According to PW91, Na<sub>3</sub>P [#225] has a volume of 21.5 Å³/atom. Experimentally, Na3P (P63/mmc) has a volume of 23.32 Å³/atom (165 K, diffraction).
At the DFT-PBEsol level, ordered Sc<sub>0.125</sub>Ga<sub>0.5</sub>Al<sub>0.375</sub>N [#6] (-1% uniaxial deformation along [100]) shows a volume of 11.3 Å³/atom.
According to DFT-PBEsol, Sn3N4 [P31c] has a volume of 16.9 Å³/atom.
At the MACE-MPA-0+D3(BJ) (machine-learned potential) level, Cd2SnZnO4 [Pm] shows a volume of 15.0 Å³/atom.
At the SevenNet-l3i5 (machine-learned potential) level, Mn<sub>2</sub>FeNi [#99] (+1.5% uniaxial deformation along [100]) shows a volume of 10.9 Å³/atom.
At the DFT-PBE level, In2NAs [P3m1] (-0.5% biaxial strain in the (0001) plane) shows a volume of 22.1 Å³/atom.
According to PBE+D3, Se [#152] has a volume of 25.7 Å³/atom. As measured, it has a volume of 26.10 Å³/atom (diffraction).
At the AM05 level, Cd4Al6O12S [I-43m] shows a volume of 15.3 Å³/atom.
At the optB88-vdW level, ordered LiTa<sub>0.5</sub>Nb<sub>0.5</sub>O<sub>3</sub> [#146] (-1% uniaxial deformation along [0001]) shows a volume of 10.7 Å³/atom.
At the SevenNet-0 (machine-learned potential) level, Cu<sub>2</sub>Co<sub>3</sub>Ni<sub>3</sub> [#99] shows a volume of 11.1 Å³/atom.
According to PBE+D4, Cd2Hg2SeSTe2 [Pmm2] (-1.5% biaxial strain in the (010) plane) has a volume of 30.8 Å³/atom.
According to DFT-PBEsol, CsCl-type MnPd (+1% uniaxial deformation along [001]) has a volume of 14.1 Å³/atom. In the lab, unstrained MnPd (Pm-3m) shows a volume of 15.63 Å³/atom (diffraction).
According to DFT (LDA), BiVTe<sub>4</sub> [#187] has a volume of 27.4 Å³/atom.
According to DFT-r2SCAN, ordered K<sub>0.5</sub>Rb<sub>0.5</sub>Au [#225] has a volume of 32.5 Å³/atom.
At the DFT-PBE level, HfWN2 [P3m1] shows a volume of 11.1 Å³/atom.
According to DFT-PBEsol, R8 Si [R-3] has a volume of 18.0 Å³/atom. Experiment gives Si (Fd-3m) a volume of 20.02 Å³/atom (298 K, diffraction).
At the DFT-PBE level, NbW [#65] (-0.75% uniaxial deformation along [010]) shows a volume of 16.9 Å³/atom.
At the SevenNet-0 (machine-learned potential) level, PdSi [#198] shows a volume of 14.4 Å³/atom. Experimentally, PdSi (Pnma) has a volume of 14.65 Å³/atom (diffraction).
At the MACE-MPA-0 (machine-learned potential) level, La<sub>2</sub>In [#194] (biaxially strained by +2% in the (0001) plane) shows a volume of 33.4 Å³/atom.
According to SevenNet-l3i5+D3(BJ) (machine-learned potential), ordered PbZr<sub>0.5</sub>Ti<sub>0.5</sub>O<sub>3</sub> [#99] (biaxially strained by -1% in the (001) plane) has a volume of 13.8 Å³/atom.
According to DFT-r2SCAN, In<sub>3</sub>Al<sub>4</sub>P<sub>3</sub>As<sub>4</sub> [#160] (-0.8% uniaxial deformation along [0001]) has a volume of 24.0 Å³/atom.
At the PET-OMat-S (machine-learned potential) level, ordered Mo<sub>0.5</sub>W<sub>0.5</sub>O<sub>3</sub> [#38] (biaxially strained by +1.6% in the (001) plane) shows a volume of 14.6 Å³/atom.
At the revPBE level, ordered Hf<sub>0.5</sub>Ti<sub>0.5</sub>Si<sub>2</sub> [#38] (+1.5% uniaxial deformation along [100]) shows a volume of 15.8 Å³/atom.
According to revPBE, Ag<sub>2</sub>PbO<sub>2</sub> [#15] has a volume of 19.8 Å³/atom. In experiments on it, the volume is 17.34 Å³/atom (diffraction).
At the DFT-PBE level, HfZr<sub>2</sub>O<sub>6</sub> [#5] shows a volume of 25.3 Å³/atom.
According to DFT-PBE, ordered Zr<sub>0.5</sub>Ti<sub>0.5</sub>C [#123] has a volume of 11.7 Å³/atom.
At the PBE+D3(BJ) level, In<sub>2</sub>SbBi [#99] shows a volume of 28.5 Å³/atom.
At the DFT-PBE level, WP [#187] shows a volume of 14.6 Å³/atom. Measurements on WP (Pnma) find a volume of 14.39 Å³/atom (diffraction).
At the DFT-PBE level, Ba<sub>4</sub>Cd<sub>3</sub>Cr<sub>2</sub>As<sub>6</sub> [#63] shows a volume of 27.7 Å³/atom.
According to DFT-PBEsol, FeRu [P4/nmm] (-1.5% biaxial strain in the (001) plane) has a volume of 12.0 Å³/atom.
At the DFT-PBE level, δ′-NbN (biaxially strained by -1% in the (0001) plane) shows a volume of 10.6 Å³/atom. When unstrained NbN (P63/mmc) is measured, the volume is 10.55 Å³/atom (diffraction).
At the MACE-MPA-0+D3(BJ) (machine-learned potential) level, Cd3Mg3SSe5 [P3m1] shows a volume of 26.9 Å³/atom.